crystal  symmetry  case  theory  remark  volume per atom [Å³ per atom]  observed
Ga₄NAs₂P  No. 160  at p = 7.5 GPa  mBEEF  -  17.8  -
ordered PbGe₀.₇₅Sn₀.₂₅  No. 35  -  PET-OMat-S (machine-learned potential)  doubtful: it relaxed to a cell whose proportions differ from the given one's by over 8%  34.6  -
plutonium antimonide (PuSb)  No. 123  -  PBEsol  -  25.0  PuSb (Fm-3m): volume 30.39 Å³/atom (diffraction)
intermetallic MnCuZn₆  No. 123  +3% isotropic strain within the (001) plane  PBEsol  -  13.4  -
AgInSe2  R-3m  -  r2SCAN  -  22.6  AgInSe2 (I-42d): volume 27.27 Å³/atom (diffraction)
Ga2SeS  R3m  -  r²SCAN+D4  -  23.1  -
MgCoIrSn  F-43m  -  rSCAN  -  15.2  -
C₁₀H₁₆N₂S₂  No. 2  at p = 1 GPa  BEEF-vdW  -  9.7  -
WO3  Pm-3m  at 20 GPa  LDA  -  12.7  WO3 (P21/c) at ambient pressure: volume 13.24 Å³/atom (diffraction)
A15 Nb₃Al  No. 223  -  PET-OMAD-S (machine-learned potential)  -  17.0  -
intermetallic TaRuCoGa  No. 215  -  PBEsol  -  13.6  -
Ge₆H₂₂N₂O₆P₂  No. 14  -  rVV10  -  12.5  -
Ag₂CuPO₄  No. 1  [001] axis strained uniaxially by +1.6%  PBEsol  -  12.5  -
HgCdSeTe  No. 160  -  LDA  -  30.2  -
1T-PdSe₂  -  [1-100] axis strained uniaxially by +2%  r²SCAN-L  -  21.0  unstrained PdSe2 (Pbca): volume 21.20 Å³/atom (diffraction)
SrNiCoSn2  P4/nmm  +1% biaxial strain in the (001) plane  CHGNet 0.3.0 (machine-learned potential)  -  21.0  -